At the r2SCAN+D3(BJ) level, HfOI$_2$ (space group Cm, monoclinic) shows a lattice constant a of 6.423 Å, a lattice parameter b of 3.708 Å, a c-axis lattice parameter of 8.333 Å, a density of 7.763 g/cm³, an average nearest-neighbor distance ⟨d$_{NN}$⟩ of 2.620 Å and an avg. distance from Hf to its 3 NNs of 2.141 Å.
Experimentally, HfO2 (phase not stated) has a density of 10.108 g/cm³ (X-ray diffraction). At the hybrid DFT (HSE06) level, ferroelectric orthorhombic HfO$_2$ shows a lattice constant a of 5.245 Å, a lattice parameter b of 5.034 Å, a c-axis lattice parameter of 5.061 Å, a density of 10.46 g/cm³ and an average nearest-neighbor distance ⟨d$_{NN}$⟩ of 2.062 Å.
According to hybrid DFT (HSE06), AgCuCdSiSe4 (space group I-4) has a lattice constant a of 5.826 Å, a c-axis lattice parameter of 11.42 Å, a density of 5.377 g/cm³, an average nearest-neighbor distance ⟨d$_{NN}$⟩ of 2.405 Å, a shortest bond length from Cu to its first coordination sphere of 2.442 Å and a maximum first-shell Cu–neighbour separation r$_{max}$ of 2.442 Å.
At the DFT (r2SCAN) level, V$_5$Ge (space group Cmmm, orthorhombic) (at 15 GPa) shows a lattice constant a of 4.045 Å, a lattice parameter b of 12.06 Å, a c-axis lattice parameter of 3.064 Å, a density of 7.276 g/cm³, an average nearest-neighbor distance ⟨d$_{NN}$⟩ of 2.499 Å and a shortest bond length from Ge to its first coordination sphere of 2.537 Å.
Experiment gives unstrained Ba3SrTa2O9 (P-3m1) a = 5.95, c = 7.47 Å (powder). At the DFT (r2SCAN) level, Ba$_3$SrTa$_2$O$_9$ (space group P$\bar{3}$m1, trigonal) (-2% biaxial strain in the (0001) plane) shows a lattice constant a of 5.842 Å, a c-axis lattice parameter of 7.766 Å, a density of 7.273 g/cm³, an average nearest-neighbor distance ⟨d$_{NN}$⟩ of 2.170 Å, a shortest bond length from Ba to its first coordination sphere of 2.879 Å and a maximum first-shell Ba–neighbour separation r$_{max}$ of 2.923 Å.
According to DFT (r2SCAN), Zr$_2$RuSi$_2$ (space group Immm, orthorhombic) (+1% uniaxial strain along [001]) has a lattice constant a of 3.829 Å, a lattice parameter b of 5.269 Å, a c-axis lattice parameter of 8.338 Å, a density of 6.706 g/cm³, an average nearest-neighbor distance ⟨d$_{NN}$⟩ of 2.566 Å and a shortest bond length from Si to its first coordination sphere of 2.390 Å.
According to DFT (r2SCAN), Mg$_2$Hg$_4$Se$_5$Te (space group P3m1, trigonal) has a lattice constant a of 4.374 Å, a c-axis lattice parameter of 21.36 Å, a density of 6.443 g/cm³ and an average nearest-neighbor distance ⟨d$_{NN}$⟩ of 2.654 Å.
When Sc2Si2O7 (Fd-3m) at ambient pressure is measured, a = 9.287 Å (powder, X-ray diffraction). When Sc2Si2O7 (pyrochlore, Fd-3m) at ambient pressure is measured, the density is 4.28 g/cm³. At the hybrid DFT (HSE06) level, pyrochlore Sc$_2$Si$_2$O$_7$ (space group Fd$\bar{3}$m, cubic) (at 8 GPa) shows a lattice constant a of 9.183 Å, a density of 4.426 g/cm³, an average nearest-neighbor distance ⟨d$_{NN}$⟩ of 1.823 Å, a shortest bond length from Sc to its first coordination sphere of 1.988 Å, a maximum first-shell Sc–neighbour separation r$_{max}$ of 1.988 Å and a relative change in volume ΔV/V$_0$ of -2.758 %.
Measurements on ZnSnP2 (I-42d) find a = 5.651, c = 11.302 Å (chalcopyrite, ordered, X-ray diffraction) and a density of 4.52 g/cm³ (chalcopyrite, 298 K, X-ray). According to DFT (r2SCAN), chalcopyrite ZnSnP2 (space group I-42d) has a lattice constant a of 5.650 Å, a c-axis lattice parameter of 11.33 Å, a density of 4.519 g/cm³ and an average nearest-neighbor distance ⟨d$_{NN}$⟩ of 2.415 Å.
At the DFT (r2SCAN) level, CsRbMg$_2$Bi$_2$ (space group P4mm, tetragonal) shows a lattice constant a of 5.006 Å, a c-axis lattice parameter of 8.997 Å, a density of 5.046 g/cm³ and an average nearest-neighbor distance ⟨d$_{NN}$⟩ of 3.282 Å.
Measurements on AgInSe2 (α-NaFeO2 type, R-3m) find a = 3.947, c = 19.884 Å (300 K, metastable high-pressure phase at 1 bar). Measurements on unstrained AgInSe2 (chalcopyrite, I-42d) find a density of 5.81 g/cm³ (X-ray). At the DFT (r2SCAN) level, AgInSe$_2$ (space group R$\bar{3}$m, rhombohedral) (+0.75% uniaxial strain along [1-100]) shows a lattice constant a of 3.984 Å, a c-axis lattice parameter of 19.84 Å, a density of 6.986 g/cm³, an average nearest-neighbor distance ⟨d$_{NN}$⟩ of 2.803 Å, a shortest bond length from Se to its first coordination sphere of 2.782 Å and a maximum first-shell Se–neighbour separation r$_{max}$ of 2.873 Å.
At the DFT-PBEsol level, Ti2NbZn (space group Cmmm) shows a lattice constant a of 4.598 Å, a lattice parameter b of 4.584 Å, a c-axis lattice parameter of 6.054 Å, a density of 6.613 g/cm³, an average nearest-neighbor distance ⟨d$_{NN}$⟩ of 2.744 Å and an avg. distance from Nb to its 8 NNs of 2.745 Å.